Simulation summary

crystal & symmetry & case & theory & result & experiment \\
\hline
SrGa4 & I4/mmm & (112) surface & RPBE & RPBE molecular adsorption energy of NH$_3$ -0.53 eV & - \\
Hf2Sb3Te & Cm & (10-1) surface & r2SCAN+rVV10 & specific surface energy 0.93 J/m2 & - \\
(11-23) hexagonal niobium nitride Nb$_5$N$_6$ surface & P6$_3$/mcm & - & r²SCAN & vacuum work function 3.77 eV & - \\
CsGdMgTe3 & Cmcm & - & r²SCAN & V/N 38.9 Å^3/atom & - \\
tetragonal cesium hafnium selenide Cs$_4$HfSe$_4$ & I-42m & - & r2SCAN+rVV10 & bulk modulus B$_0$ 18 GPa & - \\
triclinic barium vanadium nitride Ba$_4$VN$_4$ & P-1 & - & r2SCAN+rVV10 & V/N 22.2 Å^3/atom & - \\
wurtzite-derived Zn$_2$PN$_3$ & - & - & QSGW with the vertex & E$_g$ (QSGW with vertex corrections) 4.88 eV; vertex-corrected QSGW direct band gap 5.71 eV & band gap 4.2 eV (powder, N K-edge X-ray emission and absorption spectroscopy) \\
monoclinic Cu$_8$Hg$_4$AuSi$_3$Te$_8$Se$_8$ & C2 & - & r2SCAN+rVV10 & rigidity modulus 18 GPa; tensile modulus 49 GPa & - \\